Calculated properties

Calculations on a sheet of HfSnTe2Se2 with WC (remark: doubtful) yield an E$_{vac}$ − E$_{F}$ of 5.55 eV. With r2SCAN, we obtain for the (100) surface of Ge$_{2}$Hf$_{3}$ (space group P4/mbm, no. 127) (14.2 Å thick film) an E$_{vac}$ − E$_{F}$ of 3.92 eV. With PBE, we obtain for the (010) surface of PtCuAl (space group Ima2) (6.5 Å film) an E$_{vac}$ − E$_{F}$ of 4.62 eV. With PBEsol, we obtain for the (110) surface of manganese telluride (space group Fm$\bar{3}$m, no. 225) (7.9 Å thick film) (remark: not the ground state) an E$_{vac}$ − E$_{F}$ of 4.28 eV. When MnTe (P63mc) is measured, the work function is 4.2 eV (film, UPS). With PBE+D3(BJ), we obtain for a sheet of 2H-TaS2 (space group P63/mmc) (2 layers) an E$_{vac}$ − E$_{F}$ of 5.93 eV. In the lab, TaS2 (P63/mmc) shows a work function of 5.6 eV. Calculations on the (010) surface of Mo$_{3}$TaW$_{2}$ (space group Cmm2, no. 35) (6.7 Å thick film) with vdW-DF-cx yield an E$_{vac}$ − E$_{F}$ of 4.57 eV. With r2SCAN, we obtain for a (001) thin film of Al$_{3}$Ru$_{2}$ (approximately 7 Å thick, with Cu on the outermost Al sites) an E$_{vac}$ − E$_{F}$ of 4.74 eV. With PBEsol, we obtain for the (110) surface of RuNiGe2 (space group P4/mmm) (4.3 Å film) an E$_{vac}$ − E$_{F}$ of 4.87 eV. Calculations on the (100) surface of CoMnSi (space group Pnma, no. 62) (5.6 Å thick film) with PBEsol yield an E$_{vac}$ − E$_{F}$ of 4.09 eV. Calculations on the (0001) surface of Mn3Sn (space group P63/mmc) (8.5 Å film) with RPBE yield an E$_{vac}$ − E$_{F}$ of 4.07 eV. With LDA, we obtain for the (110) surface of palladium (9.6 Å thick film) an E$_{vac}$ − E$_{F}$ of 5.21 eV. Measurements on the (110) surface of Pd (Fm-3m) find a work function of 5.13 eV ((110) face, Experiment quoted from Yagi et al.). With PBEsol, we obtain for the (11$\bar{2}$0) surface of ordered CdS$_{0.75}$Te$_{0.25}$ (space group R$\bar{3}$m, no. 166) (5.8 Å thick film) an E$_{vac}$ − E$_{F}$ of 4.95 eV. With PBEsol, we obtain for the (001) surface of B1 yttrium arsenide (11.7 Å thick film) an E$_{vac}$ − E$_{F}$ of 4.25 eV. With PBE, we obtain for the (100) surface of CoAl (space group Pmmn) (6.7 Å film) an E$_{vac}$ − E$_{F}$ of 4.43 eV. Calculations on the (11$\bar{2}$0) surface of CGeSi$_{2}$ (space group P3m1, no. 156) (5.1 Å thick film) with PBE yield an E$_{vac}$ − E$_{F}$ of 4.88 eV. Calculations on the (11$\bar{2}$0) surface of AlAsB$_{2}$Sb$_{2}$ (space group P3m1, no. 156) (5.7 Å thick film) with r2SCAN yield an E$_{vac}$ − E$_{F}$ of 5.22 eV. Calculations on the (110) surface of CN$_{2}$Ti$_{2}$Zr (space group I4mm, no. 107) (8.7 Å thick film) with PBEsol yield an E$_{vac}$ − E$_{F}$ of 2.93 eV. Calculations on a (100) film of TiSi (about 13 Å thick, with C for the outermost Si) with PBEsol yield an E$_{vac}$ − E$_{F}$ of 3.02 eV. Calculations on the (0001) surface of ε-iron (3.8 Å thick film) with LDA (remark: doubtful) yield an E$_{vac}$ − E$_{F}$ of 5.12 eV. Measurements on Fe (Im-3m) find a work function of 4.81 eV. Calculations on a (001) thin film of nickel germanide (≈9-Å-thick layer) with PBE yield an E$_{vac}$ − E$_{F}$ of 4.46 eV. Calculations on the (110) surface of CsRb3 (space group Fm-3m) (16.0 Å film) with PBEsol yield an E$_{vac}$ − E$_{F}$ of 2.24 eV. Calculations on the (0001) surface of MoPb$_{2}$ (space group P6$_{2}$22, no. 180) (12.6 Å thick film) with PW91 (remark: doubtful: the cell's symmetry or starting geometry may have kept it from a lower structure) yield an E$_{vac}$ − E$_{F}$ of 3.90 eV. Calculations on the (100) surface of GeNiTi (space group Pnma, no. 62) (9.3 Å thick film) with PBEsol yield an E$_{vac}$ − E$_{F}$ of 2.97 eV. With BLYP, we obtain for the (010) surface of ordered PtGe$_{0.5}$Si$_{0.5}$ (space group P2$_{1}$/m, no. 11) (7.3 Å thick film) an E$_{vac}$ − E$_{F}$ of 4.30 eV.